Q: What does DFT (r2SCAN) give for K$_{2}$AuP (space group Cmcm)?
A: The mean atomic volume is 28 Å³/atom.
Experiment gives it a volume of 27.90 Å³/atom (diffraction).

Task: estimate the DFT (r2SCAN) result for langasite-type Ca$_{3}$Al$_{3}$NbSi$_{2}$O$_{14}$.
Answer: K$_{0}$ 113 GPa

Q: What does HSEsol give for ZnBeSe2 (space group I-42d) (remark: without LO-TO splitting)?
A: The highest-frequency Γ mode without LO–TO splitting is 535 1/cm.

Task: estimate the r2SCAN+U result for CaCr$_{3}$(P$_{2}$O$_{7}$)$_{2}$ (space group P2$_{1}$/c).
Answer: mean atomic volume 12 Å³/atom

Q: What does Boltzmann equation in r2SCAN give for stannite-type Cu$_{2}$ZnSiTe$_{4}$?
A: The r2SCAN BTE coherent share of κ$_{lat}$ at room temperature is 1.00 %, the max/min LTC anisotropy at room temperature (DFT-r2SCAN + BTE) is 1.27, the minimum over directions of the lattice thermal conductivity κ$_{l}$ at room temperature from r2SCAN Boltzmann transport is 7.32 W/m·K, the ⟨Γ/ω⟩ (phonon BTE, r2SCAN, 300 K) is 1.00 % and the Tr(κ$_{L}$)/3 (r2SCAN, T = 300 K) is 8.63 W/m·K.

Q: What does DFT (r2SCAN) give for SrGe$_{4}$O$_{9}$ (space group P321)?
A: The r2SCAN-calculated ε$_{inf}$ is 3.21.

Q: What does r2SCAN+rVV10 give for SmInS$_{3}$ (space group Pmc2$_{1}$)?
A: The E$_{form}$ is -1.6 eV/atom.

Q: What does an optimally tuned hybrid with spin-orbit coupling give for K4BeAs2 (space group R-3m)?
A: The calculated energy gap is 2.3 eV.

Task: estimate the r2SCAN+U result for CuNi3O4 (space group Cmmm).
Answer: shear elastic modulus 92 GPa and elastic modulus 240 GPa

Task: estimate the rev-vdW-DF2 result for In$_{2}$HfS$_{3}$ (space group P2$_{1}$/m).
Answer: mass density 5.69 g/cm3 and E$_{compound}$ − E$_{competing}$ phases -7 meV per atom

Task: estimate the DFT (r2SCAN) result for the (110) surface of Ti$_{6}$ON$_{2}$ (space group Pnnm).
Answer: surface energy 2.4 J/m2

Task: estimate the DFT (r2SCAN) result for the (100) surface of Mn2Fe5Al (space group I4/mmm).
Answer: surface energy 2.1 J/m2